- Ga₂AlSb₃ [No. 119], under uniaxial strain of +1.2% in the [100] direction: HSE calculated band-gap energy 0.98 eV
- Mo2BGa [P63/mmc]: GGA-PBEsol min. optical phonon freq. at Γ (imag. as negative) 93.49 cm⁻¹, phonon-induced electrical resistivity parallel to the basal plane at 300 K 16.48 μΩ-cm, phonon-limited electrical resistivity ρc at 300 K 35.07 μΩ-cm, electron-phonon coupling strength λ 0.327, 300 K electron mean free path 6.920 nm
- KNaIn₂I₄ [No. 10]: GGA-PBEsol calculated band-gap energy 2.05 eV
- CGe₂Pb₅ [No. 121]: PBEsol+D3(BJ) N(E) within ~0.4 eV of EF 0.284 states/eV per atom
- Ru4SnN2O [P-6m2]: HSE12s N(E) within ~0.2 eV of EF 0.485 states/eV per atom
- CdZrSeO₆ [No. 149]: r²SCAN min. optical phonon freq. at Γ (imag. as negative) 20.29 cm⁻¹
- CuRh₂Al [No. 225]: LAK ΔEf -0.57 eV atom⁻¹
- YMo₂Si₂C [No. 123]: r²SCAN length of lattice vector a 4.202 Å, c-axis length 5.289 Å, crystallographic density Dx 6.206 g/cm^3, mean nearest-neighbour (NN) spacing 2.271 Å
- B20 RuGe [P213], -2% uniaxial strain along [001]: GGA-PBEsol min. optical phonon freq. at Γ (imag. as negative) 114.0 cm⁻¹
- HfAu₄ [No. 87]: LDA (VWN) N(E) within ~0.2 eV of EF 0.274 states/eV per atom
- 2H-lead iodide: HSE calculated Eg^dir 2.948 eV; vs expt.: band gap = 2.32 eV (hexagonal, 298 K)
- ScOBr (scandium oxybromide) [No. 74]: MACE-MPA-0+D3(BJ) (machine-learned potential) volume per atom 20.3 Å³/atom; vs expt.: ScOBr (Pmmn): volume = 20.36 Å³/atom (293 K, diffraction)
- Ni₆Ge₂Si [No. 174]: GGA-PBEsol N(E) within ~0.2 eV of EF 0.372 states/eV per atom, shear modulus (VRH average) 70.61 GPa, Young's modulus E in the Hill approximation 189.5 GPa, C11 324.8 GPa, C12 167.0 GPa, C13 170.8 GPa
- Ti₄O [No. 221]: HSE (remark: without LO-TO splitting) top zone-centre optical mode 571 cm⁻¹
- SrAuP [No. 194], with the lattice vectors of SrAuAs: N12 (remark: without LO-TO splitting) top zone-centre optical mode 152 cm⁻¹
- Nb₃As [No. 223]: HSE (remark: without LO-TO splitting) top zone-centre optical mode 277 cm⁻¹